Computed values

1. pyrite-type MnTe2: RPBE lattice constant a 6.970 Å [experimental value: a = 6.95 Å (C2 (pyrite type), diffraction)]
2. NiCr2O4 in #227: optB88-vdW magnetic moment 0.57 μB/atom [experimental value: saturation moment per atom 0.0471 μB (spinel, 4 K)]
3. Bi12GeO20 in I23: RPBE formation energy -1.12 eV/atom
4. FeGa3 in #136: PBE0 volume 15.4 Å³/atom [experimental value: volume 16.12 Å³/atom (diffraction)]
5. Fe2(SeO3)3 in P63/m: optB88-vdW volume 14.2 Å³/atom [experimental value: volume 14.04 Å³/atom (293 K, diffraction)]
6. In(OH)3 in #148: SCAN lattice constant a 11.280 Å, lattice constant c 6.833 Å
7. rock salt RbBr: revPBE static dielectric constant 6.7 [experimental value: static permittivity 4.86 (298 K)]
8. Cu3N in Pm-3m, on the r2SCAN structure: an optimally tuned hybrid with spin-orbit coupling calculated band gap 0.81 eV [experimental value: band gap 1.75 eV]